Computed values

When Ge$_{2}$Si (P3m1) is calculated with Tersoff (force field), the volume is 22 Å3/atom.

We ran GFN1-xTB (tight binding) on ordered In$_{0.5}$Ga$_{0.5}$N (P3m1) (-1% uniaxial strain along [11-20]) and found that its volume is 15 Å3/atom.

We ran DFT-PBEsol on In$_{3}$P$_{2}$As (I$\bar{4}$m2) and found that its volume is 26 Å3/atom.

We ran DFT-PBE on HfZr3Au6In6 (I-42m) (-2.4% biaxial strain in the (001) plane) and found that its volume is 20 Å3/atom.

We ran DFT-PBE on Cs$_{2}$SnBr$_{3}$I$_{3}$ (Fmm2) and found that its volume is 44 Å3/atom.

When ordered Ge$_{0.125}$Si$_{0.875}$ (Cmm2) (at 1.5 GPa) is calculated with PET-OMAD-S (machine-learned potential), the volume is 21 Å3/atom.

When GaAs (R$\bar{3}$m) is calculated with GFN1-xTB (tight binding), the volume is 25 Å3/atom. Experiment gives GaAs (F-43m) a volume of 22.59 Å³/atom (diffraction).

When ordered Ge$_{0.75}$Si$_{0.25}$ (P6$_{3}$mc) (-0.8% biaxial strain in the (0001) plane) is calculated with DFT-PBEsol, the volume is 22 Å3/atom.

When CdSiN$_{2}$ (R3m) is calculated with PET-MAD-S 1.6 (machine-learned potential), the volume is 12 Å3/atom.

We ran DFT-PBE on Ca$_{2}$LaIrO$_{6}$ (R$\bar{3}$) and found that its volume is 14 Å3/atom.

We ran DFT-PBEsol on Fe4CoNi3 (I4/mmm) and found that its volume is 11 Å3/atom.

When Tl$_{2}$Ba$_{2}$CuO$_{6}$ (I4/mmm) (+3% biaxial strain in the (100) plane) is calculated with DFT-PBE, the volume is 17 Å3/atom. In experiments on unstrained Tl2Ba2CuO6 (Cmce), the volume is 15.87 Å³/atom (diffraction).